Calculated properties

gamma-indium monoselenide, two-dimensional (2D) nanosheet, 1 layer | DFT-LDA | E_vac − E_VBM 6.17 eV
alpha-Al2O3 (R-3c), (0001) surface, 8.7 Å film | DFT-LDA | E_vac − E_VBM 7.07 eV
CoCuGe₂Hf₂ (R3m, rhombohedral), (11-20) face, 4.1 Å film | GGA-PBEsol | E_vac − E_VBM 4.10 eV
fluorite-type strontium fluoride, (111) face, 16.6 Å film | HSE06@PBE | E_vac − E_VBM 9.53 eV [experiment: SrF2 (Fm-3m): ionisation energy 10.96 eV (printed as work function, counted from valence band top)]
ordered Si₀.₅Ge₀.₅ (Imm2, orthorhombic), (010) face, 5.9 Å film, hydrogen-capped | GGA-PBE | E_vac − E_VBM 4.73 eV
ordered In₀.₂Ga₀.₄Al₀.₄As (Cm, monoclinic), (010) face, 8.2 Å film | r2SCAN meta-GGA | E_vac − E_VBM 5.41 eV
ordered Cd₀.₅Zn₀.₅Se (R3m, rhombohedral), (11-20) face, 8.3 Å film | r2SCAN meta-GGA | E_vac − E_VBM 6.01 eV
disilicon dinitride oxide (Si₂N₂O), (110)-oriented film, about 9 Å thick, with Sb for the outermost N | PW91 | E_vac − E_VBM 4.82 eV
ordered Sc₂Se₀.₅S₂.₅, two-dimensional (2D) nanosheet | GGA-PBE (remark: doubtful) | E_vac − E_VBM 6.50 eV
ordered Sc₀.₅Ga₀.₅N (R-3m, rhombohedral), (11-20) face, 6.2 Å film | GGA-PBE | E_vac − E_VBM 4.01 eV
scheelite-type yttrium orthovanadate (I4₁/a, tetragonal), (001) face, 8.5 Å film | revPBE | E_vac − E_VBM 7.01 eV
2H-aluminum phosphide, (10-10) face, 16.8 Å film | GGA-PBEsol | E_vac − E_VBM 5.58 eV
gallium arsenide (GaAs), (10-10)-oriented film, about 10 Å thick, with P for the outermost As | GGA-PBEsol | E_vac − E_VBM 5.22 eV
IKO₄ (I4₁/a, tetragonal), (001) face, 9.7 Å film | GGA-PBE | E_vac − E_VBM 7.84 eV
Cl₃HRb₄ (P4/mmm, tetragonal), (110) face, 9.7 Å film | GGA-PBEsol | E_vac − E_VBM 3.86 eV
zinc sulfide (ZnS) (R3m, rhombohedral), (11-20) face, 3.8 Å film | PBEsol+D3(BJ) | E_vac − E_VBM 6.15 eV [experiment: ZnS (phase not stated): ionisation energy 7.5 eV]
α-quartz SiO2 (P3121), (10-10) surface, 11.6 Å film | r2SCAN meta-GGA | E_vac − E_VBM 7.63 eV [experiment: SiO2 (amorphous): ionisation energy 9.4 eV]
3R-molybdenum disulfide (R3m, rhombohedral), two-dimensional (2D) nanosheet, 2 layers | DFT-LDA (remark: doubtful) | E_vac − E_VBM 5.71 eV [experiment: MoS2 (2H monolayer, P63/mmc): ionisation energy 6.02 eV (monolayer, UPS)]
ordered PtSe₁.₇₅Te₀.₂₅, two-dimensional (2D) nanosheet | GGA-PBEsol (remark: doubtful) | E_vac − E_VBM 4.95 eV
sodium zinc antimonide (NaZnSb) (P4/nmm, tetragonal), (100) face, 11.0 Å film | r2SCAN meta-GGA | E_vac − E_VBM 3.69 eV
gallium selenide (GaSe), two-dimensional (2D) nanosheet | HSE06 hybrid DFT | E_vac − E_VBM 6.22 eV
beta-silicon nitride (P6₃/m, hexagonal), (0001) face, 4.4 Å film | DFT-LDA | E_vac − E_VBM 6.11 eV
zinc selenide (ZnSe), (110) face, 10.0 Å film | HSE06 hybrid DFT | E_vac − E_VBM 6.29 eV [experiment: ionisation energy 6.82 eV ((110) face)]
cadmium iodide (CdI₂), two-dimensional (2D) nanosheet, under +2.25% of biaxial strain in its plane | HSE06@PBE | E_vac − E_VBM 7.00 eV
CGeSi₂ (P3m1, trigonal), (11-20) face, 3.5 Å film | optB88-vdW | E_vac − E_VBM 4.70 eV
tantalum pentoxide (Ta₂O₅) (Cmmm, orthorhombic), (010) face, 6.6 Å film | r2SCAN meta-GGA | E_vac − E_VBM 5.90 eV
GaAlTe2, neutral Ga-on-Te antisite (next to 3 Ga) in a sheet, under -0.8% of biaxial strain in its plane, 36-atom cell | HSEsol (remark: doubtful) | E_vac − E_VBM 4.83 eV
o-hafnium oxide (Pca2₁, orthorhombic), (100) face, 10.4 Å film | HSE06@PBE | E_vac − E_VBM 8.40 eV
ordered In₀.₅Ga₀.₅Se, two-dimensional (2D) nanosheet | PBEsol+D3(BJ) | E_vac − E_VBM 5.36 eV
hexagonal Gd2O3 (P-3m1), (0001) surface, 17.5 Å film | HSE06 hybrid DFT | E_vac − E_VBM 6.95 eV
CdGeI₆ (P312, trigonal), two-dimensional (2D) nanosheet, 2 layers | r2SCAN+D3(BJ) | E_vac − E_VBM 6.28 eV
tin telluride (SnTe) (R-3m, rhombohedral), two-dimensional (2D) nanosheet, 1 layer | rev-vdW-DF2 | E_vac − E_VBM 4.79 eV